DFT results

Crystal; Space group; System; Theory; Remark; Result; expt.
RuCo6; R-3, No. 148; -; DFT-PBEsol; -; "electronic DOS in a window of about ±0.2 eV centered on the Fermi energy 1.556 states/eV per atom; spin polarisation near the Fermi level -20.57 %; Voigt–Reuss–Hill shear modulus 123.4 GPa; Young's modulus E in the Hill approximation 312.1 GPa; C11 421.1 GPa; C12 130.9 GPa"; -
Tl2MnBrCl5; I4mm, No. 107; -; DFT-PBEsol; -; bulk modulus 21 GPa; -
YHBrI; P-3m1, No. 164; two-dimensional structure, 3 layers; MS0; doubtful; EA 2.53 eV; -
TiCo4Ni; F-43m, No. 216; -; DFT-PBEsol; -; "lattice constant a 6.491 Å; volumetric mass density 8.314 g/cm^3; average nearest-neighbor distance 2.418 Å; average distance between Ni and its 16 nearest neighbours 2.720 Å"; -
titanite-type CaGe2O5; C2/c, No. 15; Ir_Ca, 1 in 4; hybrid DFT (HSE06); -; "calculated maximum gap around the Fermi energy 2.240 eV; calculated occupied-unoccupied gap 2.240 eV; net spin magnetic moment per cell 1 μ_B; largest single-site spin moment (m_max) 0.614 μ_B"; -
MgHg2SSe2; Cmc21, No. 36; (110) facet, 12.6 Å film; DFT (r2SCAN); -; E_surf 0.35 J m⁻²; -
HRhS2; Pmn21, No. 31; two-dimensional structure, 3 layers; HSE06+D3; -; calculated direct gap Eg,dir 1.729 eV; -
LaZn5Ga7; C2; neutral O interstitial, 26-atom cell; r2SCAN+rVV10; -; electronic DOS in a window of about ±0.4 eV centered on the Fermi energy 0.336 states/eV per atom; -
La3LuO6; Pm, No. 6; neutral V_La (site 2 of 3), 30-atom cell; r2SCAN+D3(BJ); -; largest single-site spin moment (m_max) 0.655 μ_B; -
Ba2VO4; P21/c, No. 14; -; DFT (r2SCAN); -; "lattice constant a 6.124 Å; cell parameter along the b axis 7.689 Å; unit-cell edge length c 11.64 Å; angle β between the conventional lattice vectors a and c 118.0 deg"; a = 6.019 Å (powder, Guinier XRD, on the paper's own axes)
Ba3Al2Ge2; Immm; -; hybrid DFT (HSE06); doubtful: it includes the strain energy of another functional's geometry; formation enthalpy -0.55 eV atom⁻¹; -
Zr2N; I41/amd; (001) surface, 9.5 Å film; r2SCAN+SOC; -; E_surf 1.82 J m⁻²; -
Co3Pd; -; (0001) surface slab, about 8 Å thick, with Cu for the outermost Pd; DFT-PBEsol; -; net magnetization 1.38 μB per atom; -
majindeite (Mg2Mo3O8); -; -; BEEF-vdW; doubtful: this method may have relaxed the cell to another structure than the given one; formation enthalpy -2.22 eV atom⁻¹; -
Nb5Ir4Rh; P4/mmm, No. 123; -; SG4; -; electronic DOS in a window of about ±0.2 eV centered on the Fermi energy 0.832 states/eV per atom; -
Sr2SnO4; Cmce; Nb substituting for Sn, 1 in 4; DFT-PBEsol; doubtful: the moment doesn't fit the electron count, so bands are partly filled on this k-mesh; "net spin magnetic moment per cell 0.833 μ_B; largest single-site spin moment (m_max) 0.390 μ_B"; -